At the HSEsol level, Na2PbO2 (No. 63) shows a theoretical smallest direct gap of 2.58 eV, a theoretical band-gap energy (incl. SOC) of 2.25 eV, a crystallographic density Dx of 5.87 g/cm3 and a formation energy ΔEcp relative to the most competing phases of 84 meV per atom.
At the DFT-HSE06 level, BaLaHOF2 (No. 11) shows a theoretical smallest direct gap of 5.49 eV and a theoretical band-gap energy (incl. SOC) of 5.28 eV.
At the DFT-HSE06 level, Sr2MgO2Cl2 (No. 139) shows a theoretical smallest direct gap of 5.60 eV.
According to DFT-HSE06, MgZnZrSiN4 (No. 7) has a theoretical smallest direct gap of 4.82 eV.
At the DFT-r2SCAN level, Tl3BiSe3 (No. 160) shows a theoretical smallest direct gap of 1.25 eV.
At the DFT-r2SCAN level, Sc13N15 (No. 123) shows a theoretical smallest direct gap of 0.34 eV.
At the DFT-HSE06 level, Ni3V2O8 (P21/c) shows a theoretical smallest direct gap of 4.18 eV, a crystallographic density Dx of 4.54 g/cm3 and a formation energy ΔEcp relative to the most competing phases of 45 meV per atom. In experiments on Ni3V2O8 (Cmce), the density is 4.86 g/cm³ (powder, X-ray density, X-ray and neutron diffraction). In experiments on Ni3V2O8 (Kagome staircase, commensurate antiferromagnetic state, Cmce), the band gap is 2.35 eV (single crystal, 1.6 K, optical absorption).
According to DFT-HSE06, LiSbSeS (No. 62) has a theoretical smallest direct gap of 2.04 eV.
According to DFT-HSE06, Li6MgHf2Zr2N8 (No. 166) has a theoretical smallest direct gap of 3.51 eV and a theoretical band-gap energy (incl. SOC) of 2.60 eV.
At the DFT-r2SCAN level, K2MoO3S (No. 12) shows a theoretical smallest direct gap of 3.27 eV.
At the DFT-HSE06 level, RbCrTe2 (No. 166) shows a theoretical smallest direct gap of 1.38 eV and a theoretical band-gap energy (incl. SOC) of 0.49 eV.
At the DFT-HSE06 level, Cs11KMg2Ge16 (No. 4) shows a theoretical smallest direct gap of 2.14 eV and a theoretical band-gap energy (incl. SOC) of 2.05 eV.
According to DFT-HSE06, RbNaCu2O4 (No. 62) has a theoretical smallest direct gap of 3.14 eV.
According to r2SCAN+rVV10, MgGa4As2S4 (I-42d) has a theoretical smallest direct gap of 1.44 eV.
According to r2SCANh, Cu2InBSe4 (No. 82) has a theoretical smallest direct gap of 1.66 eV, a crystallographic density Dx of 5.75 g/cm3 and a formation energy ΔEcp relative to the most competing phases of 28 meV per atom.
At the DFT-HSE06 level, NdSc(BO3)2 (No. 148) (remark: 4f levels left out) shows a theoretical smallest direct gap of 6.46 eV.
According to DFT-HSE06, Mg3FeO4 (Pm-3m) has a theoretical smallest direct gap of 3.27 eV, a crystallographic density Dx of 4.20 g/cm3 and a formation energy ΔEcp relative to the most competing phases of 12 meV per atom.
At the DFT-HSE06 level, CsHfReN4 (No. 166) shows a theoretical smallest direct gap of 3.16 eV.
At the DFT-HSE06 level, TlBiS2 (No. 166) shows a theoretical smallest direct gap of 0.84 eV. As measured, it has a band gap of 0.4 eV.
According to DFT-HSE06, Cs2TiSi2Te6 (No. 12) has a theoretical smallest direct gap of 0.70 eV and a theoretical band-gap energy (incl. SOC) of 0.72 eV.
According to DFT-HSE06, CdInCl3 (No. 62) has a theoretical smallest direct gap of 3.08 eV and a theoretical band-gap energy (incl. SOC) of 2.90 eV.
At the DFT-HSE06 level, YNiF5 (No. 15) shows a theoretical smallest direct gap of 6.41 eV.
At the DFT-HSE06 level, Ba7Sc6Al2O19 (No. 194) shows a theoretical smallest direct gap of 3.82 eV.
At the DFT-PBEsol level, Dy2O3 (R-3m) (remark: 4f levels left out) shows a theoretical smallest direct gap of 3.46 eV. In the lab, Dy2O3 (Ia-3) shows a band gap of 5.0 eV.
According to DFT-HSE06, BaSi3O7 (No. 4) has a theoretical smallest direct gap of 6.76 eV, a theoretical band-gap energy (incl. SOC) of 6.66 eV, a crystallographic density Dx of 3.30 g/cm3 and a formation energy ΔEcp relative to the most competing phases of 23 meV per atom.
According to DFT-HSE06, SrYbBe4N4 (I422) has a theoretical smallest direct gap of 1.64 eV, a theoretical band-gap energy (incl. SOC) of 0.98 eV and a crystallographic density Dx of 5.22 g/cm3.
According to DFT-HSE06, MgIn4ON4 (No. 36) has a theoretical smallest direct gap of 0.96 eV and a theoretical band-gap energy (incl. SOC) of 0.97 eV.
At the DFT-HSE06 level, Ba2ZnN2 (No. 139) shows a theoretical smallest direct gap of 1.34 eV.
According to DFT-HSE06, Zn3SeS2 (No. 9) has a theoretical smallest direct gap of 2.90 eV, a theoretical band-gap energy (incl. SOC) of 2.83 eV, a crystallographic density Dx of 4.48 g/cm3 and a formation energy ΔEcp relative to the most competing phases of 6 meV per atom.
At the DFT-HSE06 level, Al2VO5 (Cmcm) shows a theoretical smallest direct gap of 2.27 eV, a crystallographic density Dx of 3.85 g/cm3 and a formation energy ΔEcp relative to the most competing phases of 27 meV per atom.
At the DFT-HSE06 level, Ag8V7MoF48 (No. 12) shows a theoretical smallest direct gap of 0.16 eV.
According to DFT-HSE06, Ca3USi2O10 (No. 12) has a theoretical smallest direct gap of 3.97 eV, a crystallographic density Dx of 4.60 g/cm3 and a formation energy ΔEcp relative to the most competing phases of 14 meV per atom.